Simulation summary

According to DFT (PBEsol), SnSiO4 in C2221 has a volume of 16 Å³ per atom.
At the DFT (PBEsol) level, the neutral point defect Va(Zn) (site 2 of 4) in Cd₃Zn₄S₇ in Cm (simulation box of 28 atoms) (remark: doubtful: it relaxed to a cell whose proportions differ from the given one's by over 8%) shows a calculated widest gap near the Fermi level of 1.502 eV and a calculated gap between filled and empty levels of 0.000 eV.
At the DFT (r2SCAN) level, a thin film exposing the (010) face of BaSr₂FeO₅ (around 12 Å in thickness, indices relative to the ordered structure's axes) (remark: doubtful) shows a work function of 3.8 eV.
According to DFT (PBEsol), Ti₄Cu₃ in P6/mmm has an elastic constant C33 of 220.2 GPa, an elastic constant C44 of 54.94 GPa, a highest zone-centre vibration of the computed cell of 315.6 cm⁻¹, a Poisson's ratio (Hill average) of 0.327, a longitudinal speed of sound in a polycrystal of 5.764 km/s and a transverse speed of sound in a polycrystal of 2.920 km/s.
According to DFT-LDA, HfTi2ZrO in P4/mmm (remark: doubtful: it includes the strain energy of another functional's geometry) has an energy of mixing from Hf3ZrO and Ti3ZrO in the Pm-3m structure of 12.16 meV/atom.
According to hybrid DFT (HSE06), Mn₂Te₃ in P6₃/mcm has a calculated band gap of 0.0 eV.
At the DFT (r2SCAN) level, ordered SnSi₁.₅Ge₀.₅C₂ in Imm2 shows a formation energy of 0.3 eV per atom.
At the DFT (r2SCAN) level, the neutral point defect Va(La) (site 1 of 2) in SrLaO in P1̄ (36-atom supercell, elemental reference states) shows a formation energy of 2.6 eV.
When undoped YNbO4 (monoclinic fergusonite, C2/c) is measured, the band gap is 4.55 eV (powder, UV-vis diffuse reflectance). At the sX-LDA level, Mn substituting for Y in fergusonite YNbO4 in C2/c (1 in 4) shows a calculated widest gap near the Fermi level of 2.456 eV, a calculated gap between filled and empty levels of 2.456 eV, a net spin moment of the cell of 4 μB and a largest spin moment on one atom of 4.065 μB.
At the AM05 level, Cl substituting for F in SrMnF6 in R-3m (1 in 24) (remark: doubtful: it includes the strain energy of another functional's geometry) shows a substitution energy of 2.6 eV.
At the hybrid DFT (HSE06) level, Os substituting for Ru in PdRuF6 in R-3 (1 in 4) shows a largest spin moment on one atom of 1.774 μB.
According to DFT (r2SCAN), the point defect Cr(Cu) (site 2 of 2) in ordered Sr₀.₅Ca₀.₅CuF₄ in I4̄ (1-in-8 replacement) has a mean distance from the doped site to its 4 nearest neighbours of 1.925 Å and a change in volume per atom of 0.444 %.
At the rev-vdW-DF2 level, In2Te5 in C2/m (remark: doubtful) shows a hole mass (harmonic mean over directions) of 0.266 m_e.
According to r2SCAN+D3(BJ), the neutral point defect Va(Br) in ordered GaTeBr₀.₅I₀.₅ in Cm (simulation box of 36 atoms) has a mean outward shift of the defect site's first shell of neighbours of -0.075 Å and a largest shift of a host atom of 0.141 Å.
At the DFT-LDA level, the neutral point defect Oᵢ in Ti₅TaC₅ in P1̄ (simulation box of 33 atoms) shows a density of states within about 0.4 eV of the Fermi level of 0.330 states/eV per atom.
According to DFT (PBEsol), the neutral point defect Nb(Mo) (site 1 of 6) in NbMo₁₁Al₄ in Amm2 (simulation box of 32 atoms) has a density of states within about 0.4 eV of the Fermi level of 0.413 states/eV per atom.